First-principles data

r²SCAN gives TaNbMn2Fe2 [Imm2] (1 + 1 superlattice) a density of 10.84 g/cm³, a mean nearest-neighbour distance of 2.482 Å, a lattice parameter along the a axis of 4.668 Å, a b lattice parameter of 4.845 Å, a cell parameter along the c axis of 6.714 Å and an average nearest-neighbor distance around Nb (CN = 16) of 2.819 Å. PET-OMat-S (machine-learned potential) predicts that AgInTe2 [Pmn2_1, no. 31] has a θD from elastic constants of 141.8 K. Experiment gives AgInTe2 (I-42d) a Debye temperature of 156 K (calorimetric, low-temperature heat capacity). r²SCAN predicts that Ag2SnAsSe4 [P1] has an E_f of -0.20 eV atom⁻¹. HSE predicts that Heusler Co2FeGa has a net spin moment of 1.37 Bohr magnetons per atom. In the lab, it shows a saturation moment per atom of 1.26 μB. HSE12s predicts that YGe2 [I4_1/amd, no. 141] has a theoretical Eg of 0.00 eV. Measurements on it find a band gap of 0 eV (Cc (tetragonal), a metal, no gap). LDA predicts that ZrTiTe2 [P-6m2, no. 187] (1 + 1 superlattice) has a DOS near EF (about ±0.4 eV) of 0.460 states/eV per atom. PET-MAD-S 1.6 (machine-learned potential) gives Pb2SeS [P4/nmm, no. 129] (2 + 2 superlattice) a mean atomic volume of 28.2 Å^3/atom. GW (G0W0 from r²SCAN) gives La4Se3S3 [P-1] (2 + 2 superlattice) a median optical excitation energy of 5.832 eV. r²SCAN predicts that Er2B3C2 [Cmmm] has a net spin moment of 0.86 Bohr magnetons per atom. GGA-PBEsol predicts that Ti2Nb2C3 [C2/m, no. 12] has a mean atomic volume of 11.8 Å^3/atom. LDA gives Cs2Cd2PBi [P4mm, no. 99] a DOS near EF (about ±0.4 eV) of 0.117 states/eV per atom. GGA-PBEsol predicts that TiNbFe3Pt3 [Pmm2, no. 25] (1 + 1 superlattice) has a density of 13.69 g/cm³, a mean nearest-neighbour distance of 2.614 Å, a lattice parameter along the a axis of 3.785 Å, a b lattice parameter of 3.829 Å, a cell parameter along the c axis of 7.481 Å and an average nearest-neighbor distance around Nb (CN = 12) of 2.683 Å. r²SCAN gives Zr2Ta2FeCo [P42_12, no. 90] (1 + 1 superlattice) an E_f of -0.01 eV atom⁻¹. HSE gives Cd2SiGeN4 [P222_1, no. 17] (2 + 2 superlattice) a mean atomic volume of 12.4 Å^3/atom. MACE-MPA-0 (machine-learned potential) gives Pd2Pb2SeS [P2_1, no. 4] (4 + 4 superlattice) an E_f of -0.32 eV atom⁻¹. r²SCAN gives Zn2SeS [P3m1, no. 156] (4 + 4 superlattice) a density of 4.754 g/cm³, a mean nearest-neighbour distance of 2.375 Å, a lattice parameter along the a axis of 3.903 Å, a cell parameter along the c axis of 25.60 Å, an average nearest-neighbor distance around S (CN = 4) of 2.361 Å and an average nearest-neighbor distance around Se (CN = 4) of 2.428 Å. MACE-MPA-0 (machine-learned potential) gives BaGa3Al [I4mm, no. 107] a Hill shear modulus of 28.57 GPa, a Young's modulus E in the Hill approximation of 71.56 GPa, a C11 of 78.56 GPa, a C12 of 29.66 GPa, a C13 of 36.30 GPa and a C33 of 71.58 GPa. WC gives wurtzite ZnS a B0 of 73 GPa. Experiment gives it a bulk modulus of 76 GPa (single crystal). r²SCAN+rVV10 predicts that Zr6SnPb [P-6m2, no. 187] (1 + 1 superlattice) has a DOS near EF (about ±0.4 eV) of 0.895 states/eV per atom. r²SCAN predicts that AlGaS2Te [Imm2] (1 + 1 superlattice) has a median optical excitation energy of 5.945 eV. r²SCAN+SOC gives HfNb2N [P4/nmm, no. 129] (remark: doubtful: it includes the strain energy of another functional's geometry) an E_f of -0.90 eV atom⁻¹. r²SCAN predicts that lithium niobite (LiNbO2) has an E_f of -2.67 eV atom⁻¹. PET-OMat-S (machine-learned potential) gives MgZrCo4 [F-43m, no. 216] a B0 of 135 GPa. PBEsol+SOC gives L12 PtNi3 a DOS near EF (about ±0.4 eV) of 1.552 states/eV per atom, a maximum spin magnetic moment on a single atom of 0.635 Bohr magnetons and a largest orbital moment magnitude on any atom of 0.096 Bohr magnetons.